Simulation summary

| Compound | Symmetry | System | Method | Remark | Result | measured |
|---|---|---|---|---|---|---|
| Mg2BaO3 | Immm | under biaxial strain of -2.25% in the (010) plane, other dimensions fixed | r²SCAN | - | energy difference ΔE with respect to the unstrained lattice 12.70 meV per atom; average in-plane stress (σ_xx + σ_yy)/2 (tensile > 0) -6.877 GPa | - |
| VGe2 | P6222 | - | PBEsol+DMFT | - | largest long-lived d-shell local moment in the paramagnetic state 0.312 Bohr magnetons; instantaneous d-shell moment (maximum over sites) 1.910 Bohr magnetons; mass enhancement m*/m 1.300 | - |
| ordered Cs0.5Li0.5I | Immm | - | PET-OMat-S (machine-learned potential) | - | G_Hill 4.71 GPa; E_VRH 12.29 GPa; ν_VRH 0.304; longitudinal sound velocity v_l (polycrystalline) 2.131 km/s; S-wave velocity of the polycrystalline material 1.130 km/s; Debye characteristic temperature from elastic data 106.3 K | - |
| 2H-SnS2 | P-3m1 | -3% biaxial strain in the (0001) plane | r²SCAN+D3(BJ) | - | a-axis lattice constant 3.549 Å; c-axis lattice parameter 6.069 Å; theoretical density 4.587 g/cc; mean nearest-neighbor separation 2.539 Å; d_min(Sn–first shell) 2.539 Å; maximum first-shell Sn–neighbour separation r_max 2.539 Å | unstrained SnS2 (CdI2 type, P-3m1): a = 3.646, c = 5.88 Å; unstrained SnS2 (hexagonal, P-3m1): density 4.5 g/cm³ |
| TiCuIn | P63/mmc | - | SevenNet-l3i5 (machine-learned potential) | without LO-TO splitting | highest-frequency Γ mode without LO–TO splitting 228 cm-1 | - |
| Fe2Sr2OS2Cl2 | I4/mmm | uniaxial ε_[001] = +2%, ε_⊥ = 0 | r²SCAN | - | lowest zone-center optical phonon frequency (negative if imaginary) 57.32 cm-1 | - |
| AlZnIrTi | F-43m | - | rev-vdW-DF2 | doubtful: it includes the strain energy of another functional's geometry | formation energy -0.63 eV/atom | - |
| NiRh2TiB | P4/mmm | - | r²SCAN | - | formation energy -0.44 eV/atom | - |
| SiO2 | C2 | -0.8% equibiaxial strain in (010) | non-SCC DFTB (tight binding) | without LO-TO splitting | highest-frequency Γ mode without LO–TO splitting 1185 cm-1 | unstrained SiO2 (rutile (stishovite), P42/mnm): highest zone-centre phonon 967 cm⁻¹ (Raman scattering) |
| HP1-SiS2 | - | - | HSE06+BSE | - | binding energy of the first direct exciton 0.681 eV; BSE refractive index at 589 nm 2.320 | - |
| Ba3Cu2Cd2As4 | P-3m1 | - | r²SCAN | - | V/N 26.3 Å³ per atom | - |
| Y2Zr2GeSi | P4mm | - | PET-OMat-S (machine-learned potential) | - | formation energy -0.70 eV/atom | - |